Computed values

With GGA-PBE, we obtain for PtPd2Ni3Si3 (space group Pm) (under biaxial strain of -2% in the (001) plane) an a-axis lattice constant of 6.160 Å, a unit-cell edge length b of 3.331 Å, a unit-cell parameter c of 6.379 Å, a theoretical density of 9.488 g cm⁻³, a mean nearest-neighbor separation of 2.339 Å and a shortest Pd–neighbor distance in the first coordination shell of 2.313 Å. Calculations on K2SrH2Br2 (space group P4/mmm) (pressurized to 2 GPa) with r2SCAN+D3(BJ) yield an a-axis lattice constant of 4.535 Å, a unit-cell parameter c of 9.491 Å, a theoretical density of 2.788 g cm⁻³, a mean nearest-neighbor separation of 2.747 Å, a shortest Sr–neighbor distance in the first coordination shell of 2.267 Å and a largest Sr–ligand distance in the first coordination shell of 2.267 Å. Calculations on IrMn (space group P4/mmm) (under biaxial strain of +1.2% in the (001) plane) with GGA-PBEsol yield an a-axis lattice constant of 2.696 Å, a unit-cell parameter c of 3.539 Å, a theoretical density of 15.95 g cm⁻³, a mean nearest-neighbor separation of 2.601 Å, a shortest Ir–neighbor distance in the first coordination shell of 2.601 Å and a largest Ir–ligand distance in the first coordination shell of 2.696 Å. In the lab, unstrained IrMn (P4/mmm) shows a = 2.726, c = 3.643 Å (diffraction). Calculations on a 2D slab of BN with GGA-PBEsol yield an a-axis lattice constant of 2.505 Å, a mean nearest-neighbor separation of 1.446 Å and a thickness d from the bottommost to the topmost atom of 0.000 Å. With GGA-PBEsol, we obtain for Pt4Au3Ag2Sn3 (space group P-3m1) (pressurized to 3 GPa) an a-axis lattice constant of 4.564 Å, a unit-cell parameter c of 11.35 Å, a theoretical density of 15.77 g cm⁻³, a mean nearest-neighbor separation of 2.744 Å, a shortest Au–neighbor distance in the first coordination shell of 2.737 Å and a largest Au–ligand distance in the first coordination shell of 3.282 Å. Calculations on Sn3Si7 (space group R3m) with r²SCAN yield an a-axis lattice constant of 4.088 Å, a unit-cell parameter c of 50.30 Å, a theoretical density of 3.782 g cm⁻³ and a mean nearest-neighbor separation of 2.449 Å. Calculations on LuNbO4 (space group P-4m2) with GGA-PBEsol yield an a-axis lattice constant of 3.536 Å, a unit-cell parameter c of 5.306 Å, a theoretical density of 8.305 g cm⁻³ and a mean nearest-neighbor separation of 2.065 Å. Calculations on Co3NiSi8 (space group Cmmm) (under uniaxial strain of -1% in the [100] direction) with GGA-PBE yield an a-axis lattice constant of 7.526 Å, a unit-cell edge length b of 10.80 Å, a unit-cell parameter c of 3.794 Å, a theoretical density of 4.956 g cm⁻³, a mean nearest-neighbor separation of 2.310 Å and a shortest Co–neighbor distance in the first coordination shell of 2.301 Å. Calculations on Rb2CuSbCl6 (space group P-3m1) (pressurized to 3 GPa) with GGA-PBEsol yield an a-axis lattice constant of 6.910 Å, a unit-cell parameter c of 5.824 Å, a theoretical density of 3.923 g cm⁻³, a mean nearest-neighbor separation of 2.701 Å, a shortest Sb–neighbor distance in the first coordination shell of 2.609 Å and a largest Sb–ligand distance in the first coordination shell of 2.609 Å. Calculations on a 2D slab of CoNbS4 with GGA-PBE yield an a-axis lattice constant of 3.358 Å, a unit-cell edge length b of 5.385 Å, a mean nearest-neighbor separation of 2.331 Å and a thickness d from the bottommost to the topmost atom of 3.074 Å. With GGA-PBE, we obtain for Ta3Ge2Si4 (space group C2) (under uniaxial strain of -2% in the [100] direction) an a-axis lattice constant of 4.777 Å, a unit-cell edge length b of 8.479 Å, a unit-cell parameter c of 6.683 Å, a theoretical density of 9.820 g cm⁻³, a mean nearest-neighbor separation of 2.598 Å and a shortest Ta–neighbor distance in the first coordination shell of 2.618 Å. Calculations on Sc2O3 (space group R3m) (under uniaxial strain of +1% in the [1-100] direction) with GGA-PBEsol yield an a-axis lattice constant of 3.407 Å, a unit-cell parameter c of 18.19 Å, a theoretical density of 3.787 g cm⁻³, a mean nearest-neighbor separation of 2.042 Å, a shortest Sc–neighbor distance in the first coordination shell of 1.969 Å and a largest Sc–ligand distance in the first coordination shell of 2.273 Å. As measured, unstrained Sc2O3 (body-centred cubic, Ia-3) has a density of 3.864 g/cm³.